formula  space group  case  method  result  measured
ScGaO3  R3c  -  DFT (PBEsol)  density ρ 5.087 g/cm3; ⟨d_NN⟩ 1.960 angstrom; unit-cell edge length a 5.172 angstrom; c-axis lattice parameter 13.75 angstrom; average Ga-site bond length (6 nearest neighbors) 2.022 angstrom  -
GdRh3B  Pm-3m  -1.2% [001] uniaxial strain  DFT (PBEsol)  density ρ 11.04 g/cm3; ⟨d_NN⟩ 2.244 angstrom; minimum first-shell coordination distance d_min of Rh 2.057 angstrom; maximum distance from Rh to its first-shell neighbors 2.088 angstrom; mean transverse strain ε_trans 0.299 %  -
SnC  Fm-3m  -  DFT (PBE)  density ρ 7.852 g/cm3; ⟨d_NN⟩ 2.400 angstrom; unit-cell edge length a 4.800 angstrom; average Sn-site bond length (6 nearest neighbors) 2.400 angstrom  -
HfMo2CN2  P-3m1  -  DFT (PBEsol)  density ρ 10.86 g/cm3; ⟨d_NN⟩ 2.184 angstrom; unit-cell edge length a 3.101 angstrom; c-axis lattice parameter 7.532 angstrom; average Mo-site bond length (6 nearest neighbors) 2.186 angstrom  -
Ti4Pt3RuSi8  Pm  -  DFT (PBE)  density ρ 7.303 g/cm3; ⟨d_NN⟩ 2.471 angstrom; unit-cell edge length a 6.048 angstrom; b-axis lattice constant 3.522 angstrom; c-axis lattice parameter 11.80 angstrom; β (conventional cell) 94.03 °  -
LiAgIn2  F-43m  -  DFT (PBEsol)  density ρ 7.248 g/cm3; ⟨d_NN⟩ 2.948 angstrom; unit-cell edge length a 6.809 angstrom; average Ag-site bond length (8 nearest neighbors) 2.948 angstrom  -
cubic perovskite BaTiO3  -  -  DFT (PBEsol)  density ρ 6.179 g/cm3; ⟨d_NN⟩ 2.151 angstrom; unit-cell edge length a 3.972 angstrom; average Ba-site bond length (8 nearest neighbors) 2.809 angstrom  density = 6.02 g/cm³ (cubic), a = 3.98 Å (perovskite (E2_1), indexed as cubic perovskite type)
PbGeO2  Cm  -  rev-vdW-DF2  density ρ 7.485 g/cm3; ⟨d_NN⟩ 2.094 angstrom; unit-cell edge length a 4.924 angstrom; b-axis lattice constant 4.828 angstrom; c-axis lattice parameter 11.67 angstrom; β (conventional cell) 94.11 °  -
Na4PbO4  P-1  -  DFT (PBEsol)  density ρ 4.299 g/cm3; ⟨d_NN⟩ 2.185 angstrom; unit-cell edge length a 5.950 angstrom; b-axis lattice constant 5.953 angstrom; c-axis lattice parameter 8.989 angstrom; average Pb-site bond length (4 nearest neighbors) 2.080 angstrom  a = 5.922, c = 8.985 Å (single crystal, single-crystal X-ray diffraction, on the paper's own axes)
MoNbSe4  P-6m2  -  PBE+D3(BJ)  density ρ 6.873 g/cm3; ⟨d_NN⟩ 2.558 angstrom; unit-cell edge length a 3.347 angstrom; c-axis lattice parameter 12.57 angstrom; average Nb-site bond length (6 nearest neighbors) 2.578 angstrom  -
TiVO4  I-4m2  initial space group Imm2  DFT (PBEsol)  density ρ 4.128 g/cm3; ⟨d_NN⟩ 1.908 angstrom; unit-cell edge length a 3.740 angstrom; c-axis lattice parameter 9.362 angstrom; minimum distance from V to any other atom 1.900 angstrom  -
InAsAlN3  P2_1  -  DFT (PBEsol)  density ρ 5.518 g/cm3; ⟨d_NN⟩ 1.911 angstrom; unit-cell edge length a 5.452 angstrom; b-axis lattice constant 5.886 angstrom; c-axis lattice parameter 5.561 angstrom; β (conventional cell) 119.2 °  -
PbCuPF  P4/mmm  -  DFT (PBE)  density ρ 6.788 g/cm3; ⟨d_NN⟩ 2.301 angstrom; unit-cell edge length a 4.129 angstrom; c-axis lattice parameter 4.602 angstrom; average Pb-site bond length (2 nearest neighbors) 2.301 angstrom  -
BiGeSbTe4  I-4m2  -  DFT (LDA)  density ρ 6.957 g/cm3; ⟨d_NN⟩ 2.964 angstrom; unit-cell edge length a 6.040 angstrom; c-axis lattice parameter 11.96 angstrom; average Bi-site bond length (6 nearest neighbors) 3.044 angstrom  -
hexagonal close-packed Ir  -  -  DFT (PBE)  density ρ 21.89 g/cm3; ⟨d_NN⟩ 2.735 angstrom; unit-cell edge length a 2.749 angstrom; c-axis lattice parameter 4.455 angstrom; average Ir-site bond length (12 nearest neighbors) 2.742 angstrom  Ir (Fm-3m): density = 22.5 g/cm³ (given as specific gravity)
Cd2AsBr  R3m  -  PBE+D3(BJ)  density ρ 5.112 g/cm3; ⟨d_NN⟩ 2.643 angstrom; unit-cell edge length a 4.477 angstrom; c-axis lattice parameter 21.31 angstrom; average Br-site bond length (3 nearest neighbors) 2.889 angstrom  -